Simulation summary

Experiment gives FeTiO3 (R-3) a volume of 10.53 Å³/atom (diffraction). Within PET-OMATPES (a learned potential that was trained on r2SCAN), at its own relaxed structure and not DFT's, ilmenite FeTiO3 (space group R-3) is found to have a volume of 10 Å³/atom.
When PbBi2S4 (Pnma) is measured, the volume is 24.86 Å³/atom (diffraction). Within PBE0, galenobismutite (PbBi₂S₄) (remark: it relaxed far from the starting structure) is found to have a volume of 26 Å³/atom.
When CsGdHgSe3 (Cmcm) is measured, the volume is 30.58 Å³/atom (153 K, diffraction). CsGdHgSe3 (space group Cmcm) was studied in RPBE, where its volume equals 36 Å³/atom.
In the lab, BiSBr (Pnma) shows a volume of 26.00 Å³/atom (diffraction). demicheleite-(Br) (BiSBr) (space group Pnma) was studied in HSE06+D3, where its volume equals 26 Å³/atom.
Experimentally, La2ZrS5 (Pnma) has a volume of 21.71 Å³/atom (100 K, diffraction). Within PBE0, the lanthanum zirconium sulfide La₂ZrS₅ (space group Pnma) is found to have a volume of 22 Å³/atom.
As measured, Ca4Al6WO16 (I-43m) has a volume of 14.85 Å³/atom (diffraction). Within optB86b-vdW, sodalite-type Ca₄Al₆WO₁₆ (space group I4̄3m) is found to have a volume of 15 Å³/atom.
When CsPbI3 (Pnma) is measured, the volume is 44.39 Å³/atom (293 K, diffraction). delta-CsPbI₃ (space group Pnma) was studied in r2SCANh, where its volume equals 46 Å³/atom.
In experiments on CaCO3 (Pnma), the volume is 11.35 Å³/atom (diffraction). Within BLYP, aragonite CaCO₃ is found to have a volume of 12 Å³/atom.
In the lab, Rb2Zn3(SeO3)4 (P21/c) shows a volume of 17.32 Å³/atom (293 K, diffraction). Within MS2, Rb₂Zn₃(SeO₃)₄ (space group P2₁/c) is found to have a volume of 18 Å³/atom.
When NaVSi2O6 (C2/c) is measured, the volume is 10.70 Å³/atom (diffraction). Within r2SCAN+U, natalyite (NaVSi₂O₆) is found to have a volume of 11 Å³/atom.
Heusler Ru₂MnGa (space group Fm3̄m) was studied in RPBE, where its volume equals 14 Å³/atom.
Nb5Ge3 (space group I4/mcm) was studied in revPBE, where its volume equals 17 Å³/atom.
In experiments on ZnAs (Pbca), the volume is 19.46 Å³/atom (100 K, diffraction). orthorhombic ZnAs was studied in r2SCAN-L, where its volume equals 20 Å³/atom.
When BaSO4 (Pnma) is measured, the volume is 14.45 Å³/atom (diffraction). Within r²SCAN, BaSO4 (space group Pnma) is found to have a volume of 15 Å³/atom.
In the lab, LaCuO2 (R-3m) shows a volume of 18.10 Å³/atom (diffraction). Within revPBE+D3, delafossite LaCuO₂ (space group R3̄m) is found to have a volume of 18 Å³/atom.
Experimentally, BaFeF4 (Cmc21) has a volume of 15.33 Å³/atom (diffraction). Within LDA, the barium iron fluoride BaFeF₄ (space group Cmc2₁) is found to have a volume of 14 Å³/atom.
Experimentally, WOCl4 (I4) has a volume of 23.94 Å³/atom (diffraction). Within HSE06+D3, WOCl₄ (space group I4) (remark: D3 may have made this false) is found to have a volume of 23 Å³/atom.
Measurements on GeS2 (Fdd2) find a volume of 24.82 Å³/atom (diffraction). low-temperature GeS₂ (space group Fdd2) was studied in RPBE (remark: it relaxed far from the starting structure), where its volume equals 32 Å³/atom.
When MgAl2O4 (Fd-3m) is measured, the volume is 9.42 Å³/atom (diffraction). Within r2SCANh, MgAl₂O₄ spinel (space group Fd3̄m) is found to have a volume of 9 Å³/atom.
Within vdW-DF-cx, half-Heusler ZrCoSb (space group F4̄3m) is found to have a volume of 18 Å³/atom.
Within r2SCAN+D4, the Ni-Mn-Ga compound Ni₂MnGa (space group Fm3̄m) is found to have a volume of 12 Å³/atom.
Measurements on YTiO3 (Pnma) find a volume of 11.55 Å³/atom (293 K, diffraction). GdFeO3-type YTiO₃ was studied in HSE, where its volume equals 12 Å³/atom.
In the lab, TbMnO3 (Pnma) shows a volume of 11.49 Å³/atom (diffraction). TbMnO3 (space group Pnma) was studied in r2SCANh, where its volume equals 11 Å³/atom.
Within r²SCAN, C14 ZrAl₂ is found to have a volume of 18 Å³/atom.